[PET-MAD-S 1.6 (machine-learned potential)] Tl4AgBr3I2 in C2/m: volume = 37.0 Å³/atom
[MACE-MPA-0 (machine-learned potential)] TaTiN in P31m: volume = 12.9 Å³/atom
[vdW-DF3-opt1] Hf2Pt2Se7Te in P3m1, pressure: 8 GPa: volume = 20.4 Å³/atom
[PBEsol+D3(BJ)] rutile MgF2 in P42/mnm: volume = 11.0 Å³/atom; vs experiment: volume = 10.87 Å³/atom (diffraction)
[PBEsol] Mn2Fe2Ni in I4mm, +0.5% strain applied along the [001] axis (remark: doubtful): volume = 10.6 Å³/atom
[r2SCAN] SiGe5 in Imm2: volume = 22.3 Å³/atom
[PBEsol] Pt2SSe in P-4m2, -3% strain applied along the [110] axis: volume = 19.6 Å³/atom
[rev-vdW-DF2] ZrRuRhZn in Pmmm: volume = 15.3 Å³/atom
[rVV10] SnClBr3 in Cc: volume = 30.6 Å³/atom
[PET-OMat-S (machine-learned potential)] GaAlP2 in P-4m2, -0.8% biaxial strain in the (110) plane: volume = 20.7 Å³/atom
[PET-MAD-S 1.6 (machine-learned potential)] ZnGeAs2 in R3m: volume = 22.8 Å³/atom; vs experiment: ZnGeAs2 (I-42d): volume = 22.40 Å³/atom (diffraction)
[MACE-MPA-0 (machine-learned potential)] In2Te in R-3m: volume = 32.9 Å³/atom
[r2SCAN] AcAgOSe in P4/nmm: volume = 21.4 Å³/atom
[PBEsol] CaCo2O6 in P-31m, +0.75% uniaxial strain along [11-20]: volume = 11.1 Å³/atom
[r²SCAN-L] D03 Mg3Y in Fm-3m: volume = 23.8 Å³/atom
[PET-OMat-S (machine-learned potential)] Ti4IrZn in P4/mmm: volume = 15.9 Å³/atom
[r2SCAN] Pd7Pb in I4/mmm: volume = 15.8 Å³/atom
[r²SCAN+rVV10] zinc-blende MgSe in F-43m: volume = 26.0 Å³/atom
[PET-MAD-S 1.6 (machine-learned potential)] Zn2SnTe2Se2 in P2, at 4 GPa: volume = 26.5 Å³/atom
[HSEsol] AgCd2AlTe4 in I-42m, pressure: 1.5 GPa: volume = 30.9 Å³/atom
[HSE06] Hf2TiSiC4 in P3m1: volume = 13.8 Å³/atom
[r2SCAN] CsCl2 in I4/mmm, -0.5% strain applied along the [100] axis: volume = 39.4 Å³/atom
[PBEsol] NaS in C2/m: volume = 20.9 Å³/atom; vs experiment: NaS (R-3m): volume = 26.23 Å³/atom (diffraction)
[PET-OMat-S (machine-learned potential)] Al3BP3Sb in P3m1: volume = 20.3 Å³/atom